Computed values

Calculations on tetragonal Al2 As1 Sb1 in P4̄m2 (on the lattice of Ga2AsSb) with r²SCAN yield a C33 of 102.0 GPa, a C44 of 48.54 GPa, a VRH Poisson's ratio of 0.263, a longitudinal sound speed in the polycrystalline material of 5.413 km s⁻¹, a transverse wave speed c_T in a polycrystalline solid of 3.068 km s⁻¹ and a Debye temperature from elastic wave velocities of 344.1 K.
With RPBE+D3, we obtain for a sheet of Bi₂Te₃ (bismuth(III) telluride) (+3% uniaxial strain along a shortest lattice vector) an electron affinity (EA) of 4.42 eV.
Calculations on orthorhombic Fe7 Ni1 Pt8 in Cmmm (at 4 GPa) with GGA-PBEsol yield a net spin moment of 1.44 μB/atom.
Calculations on 15R-zinc(II) sulfide (-2.4% uniaxial strain along [11-20]) with GGA-PBEsol yield a calculated band gap of 2.04 eV. When unstrained ZnS (phase not stated) is measured, the band gap is 3.6 eV (300 K).
With GGA-PBEsol, we obtain for monoclinic Ga2 In1 O6 Sc1 in Cm a minimum first-shell distance around O of 1.871 angstrom and a distance from oxygen to the furthest atom in its first coordination sphere of 2.208 angstrom.
Calculations on trigonal C2 Si1 Ti1 in P3m1 (on the lattice of ZrSiC2) with GGA-PBEsol (remark: doubtful) yield an average high-frequency dielectric constant of 14.68 and a long-wavelength refractive index n_∞ averaged over polarisation directions of 3.831.
Calculations on orthorhombic Mo2 Ta1 in Fmmm (+1.5% biaxial strain in the (001) plane) with EAM (force field) yield a volume of 16.5 Å³ per atom.
Calculations on trigonal Ni1 Pb2 Se2 Te1 in P3m1 with MACE-MPA-0 (machine-learned potential) (remark: doubtful: it relaxed to a cell whose proportions differ from the given one's by over 8%; without LO-TO splitting) yield a highest Γ-point phonon frequency of 145 cm^-1.
With GGA-PBEsol, we obtain for orthorhombic Al1 Cu1 Mn2 in Pmmm a ΔH_f of 0.01 eV per atom.
Calculations on tetragonal Be1 Li1 P1 in P4/nmm (+0.5% biaxial strain in the (001) plane) with GGA-PBE yield a cell parameter a of 3.623 angstrom, a lattice parameter c of 5.982 angstrom, a density ρ of 1.984 g/cm^3, a mean nearest-neighbour distance of 2.346 angstrom, a minimum first-shell distance around P of 2.233 angstrom and a distance from phosphorus to the furthest atom in its first coordination sphere of 2.233 angstrom. As measured, unstrained Be1 Li1 P1 (anti-PbFCl type, P4/nmm) has a density of 1.98 g/cm³. As measured, unstrained Be1 Li1 P1 (P4/nmm) has a = 3.617, c = 6.032 Å.
Calculations on rhombohedral C1 Ge1 In1 V1 in R3m with GGA-PBEsol yield a volume of 18.6 Å³ per atom.
Calculations on A-type yttrium(III) oxide in P3̄m1 with r²SCAN yield a direction-averaged hole mass m_h (harmonic mean) of 0.936 mₑ.
With LDA, we obtain for HfTi3C3N in R3m (-1.5% biaxial strain in the (0001) plane, other dimensions held) a N(E) within ~0.2 eV of E_F of 0.180 states/eV per atom.
Calculations on MgTiO3 in Pm-3m (at 8 GPa) with BLYP yield a volume of 11.1 Å³ per atom. Experimentally, MgTiO3 (R-3) at ambient pressure has a volume of 10.26 Å³/atom (diffraction).
Calculations on hexagonal Ge1 Si1 in P6̄m2 (+1.6% biaxial strain in the (0001) plane, other dimensions held) with r²SCAN (remark: doubtful) yield an average high-frequency dielectric constant of 13.14.
Calculations on trigonal Ge1 Si3 in P3m1 (-2% biaxial strain in the (10-10) plane) with GGA-PBE (remark: without LO-TO splitting) yield a highest Γ-point phonon frequency of 495 cm^-1. Measurements on Si0.75Ge0.25 (diamond-type random alloy, Fd-3m) find a highest zone-centre phonon of 502 cm⁻¹ (film, 300 K, Raman scattering).